With MACE-MPA-0 (machine-learned potential), we obtain for SnC [R3m] (remark: without LO-TO splitting) a top zone-centre optical mode of 507 1/cm. Calculations on ZrSi3O8 [P2/m] with DFT-LDA (remark: without LO-TO splitting) yield a top zone-centre optical mode of 931 1/cm. Calculations on Al4P2AsSb [Pmm2, No. 25] ((010)-plane biaxial strain: -2%) with PET-OMat-S (machine-learned potential) (remark: without LO-TO splitting) yield a top zone-centre optical mode of 409 1/cm. With SevenNet-l3i5 (machine-learned potential), we obtain for HfZrN2 [P4/mmm] (remark: without LO-TO splitting) a top zone-centre optical mode of 513 1/cm. In experiments on CuInO2 (R-3m), the highest zone-centre phonon is 678 cm⁻¹ (3-layer polytype, powder, Raman). With PBE+D4, we obtain for 3R-CuInO2 (remark: without LO-TO splitting) a top zone-centre optical mode of 645 1/cm. With DFT-LDA, we obtain for AgZrS2 [R3m, No. 160] (remark: without LO-TO splitting) a top zone-centre optical mode of 336 1/cm. Calculations on KNaH2O2 [Pm, No. 6] with PBE+D3 (remark: without LO-TO splitting) yield a top zone-centre optical mode of 3610 1/cm. Calculations on HfSnO4 [Cmmm, No. 65] with GGA-PBEsol (remark: without LO-TO splitting) yield a top zone-centre optical mode of 762 1/cm.